{"compound": "Fe2Rh5Ir2", "space_group": "P-1", "method": "r2SCAN", "maximum local spin magnetic moment μ_spin within a sphere [μ_B]": 3.21}
{"compound": "Fe5RuAl6", "space_group": "P2/m", "method": "r2SCAN", "maximum local spin magnetic moment μ_spin within a sphere [μ_B]": 2.15}
{"compound": "VMn2Si6", "space_group": "C222", "method": "r2SCAN", "maximum local spin magnetic moment μ_spin within a sphere [μ_B]": 1.18, "total energy of the lowest non-AM ordering minus that of the lowest AM ordering [meV per magnetic atom]": -107}
{"compound": "LaCo3B2", "space_group": "P6/mmm", "method": "r2SCAN", "maximum local spin magnetic moment μ_spin within a sphere [μ_B]": 0.72}
{"compound": "HgMn(SeCN)4", "space_group": "I-4", "method": "r2SCAN", "maximum local spin magnetic moment μ_spin within a sphere [μ_B]": 3.92}
{"compound": "ZnNiHfO4", "space_group": "Imma", "method": "r2SCAN+U", "maximum local spin magnetic moment μ_spin within a sphere [μ_B]": 1.69, "total energy of the lowest non-AM ordering minus that of the lowest AM ordering [meV per magnetic atom]": -9.4}
{"compound": "CaMnO3", "space_group": "Imma", "experiment": "CaMnO3 (orthorhombic perovskite, Pnma): ordered moment 2.75 μB (for Mn)", "method": "r2SCAN+U", "maximum local spin magnetic moment μ_spin within a sphere [μ_B]": 2.52, "average spin splitting in the highest 1 eV of occupied states [eV]": 0.051, "splitting between spin-up and spin-down bands averaged over the bottom 1 eV of empty states [eV]": 0.021, "total energy of the lowest non-AM ordering minus that of the lowest AM ordering [meV per magnetic atom]": 1.3}
{"compound": "Ba3Fe2HfO8", "space_group": "P-3m1", "method": "r2SCAN+U", "maximum local spin magnetic moment μ_spin within a sphere [μ_B]": 3.63}
{"compound": "NiPS4", "space_group": "P-1", "method": "r2SCAN+rVV10", "maximum local spin magnetic moment μ_spin within a sphere [μ_B]": 0.69}
{"compound": "Nb2Fe3Rh", "space_group": "P6_3/mmc", "method": "r2SCAN", "maximum local spin magnetic moment μ_spin within a sphere [μ_B]": 2.71, "total energy of the lowest non-AM ordering minus that of the lowest AM ordering [meV per magnetic atom]": -204}
{"compound": "MgMnP2O7", "space_group": "C2", "method": "r2SCAN+U", "maximum local spin magnetic moment μ_spin within a sphere [μ_B]": 4.24}
{"compound": "MnIn2CrO6", "space_group": "P1", "method": "r2SCAN+U", "maximum local spin magnetic moment μ_spin within a sphere [μ_B]": 3.40}
{"compound": "Rh2MnAl", "space_group": "Fm-3m", "method": "r2SCAN", "maximum local spin magnetic moment μ_spin within a sphere [μ_B]": 3.88}
{"compound": "double perovskite Ba2YbRuO6", "experiment": "ordered moment 2.57 μB (for Ru, 10 K, neutron powder diffraction)", "method": "r2SCAN", "maximum local spin magnetic moment μ_spin within a sphere [μ_B]": 1.54}
{"compound": "LiFeN", "space_group": "Pnma", "method": "r2SCAN", "maximum local spin magnetic moment μ_spin within a sphere [μ_B]": 2.73, "total energy of the lowest non-AM ordering minus that of the lowest AM ordering [meV per magnetic atom]": -223}
{"compound": "Ag2CuF4", "space_group": "I4/mmm", "method": "r2SCAN+U", "maximum local spin magnetic moment μ_spin within a sphere [μ_B]": 0.79}
{"compound": "Ag3IrI2F6", "space_group": "C2/m", "method": "r2SCAN", "maximum local spin magnetic moment μ_spin within a sphere [μ_B]": 0.75}
{"compound": "GdOAt", "space_group": "P4/nmm", "method": "r2SCAN+rVV10", "maximum local spin magnetic moment μ_spin within a sphere [μ_B]": 6.86}
{"compound": "AgZnRuF6", "space_group": "P-31c", "method": "r2SCAN", "maximum local spin magnetic moment μ_spin within a sphere [μ_B]": 0.66}
{"compound": "CaCuP4O12", "space_group": "C2/c", "method": "r2SCAN+U", "maximum local spin magnetic moment μ_spin within a sphere [μ_B]": 0.80, "average spin splitting in the highest 1 eV of occupied states [eV]": 0.017, "splitting between spin-up and spin-down bands averaged over the bottom 1 eV of empty states [eV]": 0.003, "total energy of the lowest non-AM ordering minus that of the lowest AM ordering [meV per magnetic atom]": 0.0}
{"compound": "BaMnSi", "space_group": "Cmcm", "method": "r2SCAN+rVV10", "maximum local spin magnetic moment μ_spin within a sphere [μ_B]": 3.65}
{"compound": "Ba4MnGa2S6F4", "space_group": "Cmce", "method": "r2SCAN", "maximum local spin magnetic moment μ_spin within a sphere [μ_B]": 4.40, "total energy of the lowest non-AM ordering minus that of the lowest AM ordering [meV per magnetic atom]": -1.2}
{"compound": "Ti5RhPt4", "space_group": "P4/mmm", "method": "r2SCAN", "maximum local spin magnetic moment μ_spin within a sphere [μ_B]": 0.62}
{"compound": "PdS2O7", "space_group": "P2_1/c", "method": "r2SCAN", "maximum local spin magnetic moment μ_spin within a sphere [μ_B]": 1.40, "total energy of the lowest non-AM ordering minus that of the lowest AM ordering [meV per magnetic atom]": -7.3}
{"compound": "CuMnSeS", "space_group": "R3m", "method": "r2SCAN", "maximum local spin magnetic moment μ_spin within a sphere [μ_B]": 4.00}
{"compound": "Zr5TaFe4", "space_group": "P4/mmm", "method": "r2SCAN", "maximum local spin magnetic moment μ_spin within a sphere [μ_B]": 1.62}
{"compound": "Zr4MnNiAs2", "space_group": "Pm", "method": "r2SCAN", "maximum local spin magnetic moment μ_spin within a sphere [μ_B]": 3.07}
{"compound": "Sr2CuTaO6", "space_group": "Fm-3m", "method": "r2SCAN", "maximum local spin magnetic moment μ_spin within a sphere [μ_B]": 1.03}
{"compound": "VPd6Au5", "space_group": "Cmmm", "method": "r2SCAN", "maximum local spin magnetic moment μ_spin within a sphere [μ_B]": 1.82}
{"compound": "Ba2Co(OH)6", "space_group": "P2_1/c", "method": "r2SCAN+U", "maximum local spin magnetic moment μ_spin within a sphere [μ_B]": 2.61, "average spin splitting in the highest 1 eV of occupied states [eV]": 0.013, "splitting between spin-up and spin-down bands averaged over the bottom 1 eV of empty states [eV]": 0.020, "total energy of the lowest non-AM ordering minus that of the lowest AM ordering [meV per magnetic atom]": 0.2}
{"compound": "MnZrTe3", "space_group": "P2_1/m", "method": "r2SCAN+rVV10", "maximum local spin magnetic moment μ_spin within a sphere [μ_B]": 4.34}
{"compound": "Sc4Mn2Ga3C3", "space_group": "C2/c", "method": "r2SCAN", "maximum local spin magnetic moment μ_spin within a sphere [μ_B]": 2.53, "total energy of the lowest non-AM ordering minus that of the lowest AM ordering [meV per magnetic atom]": -230}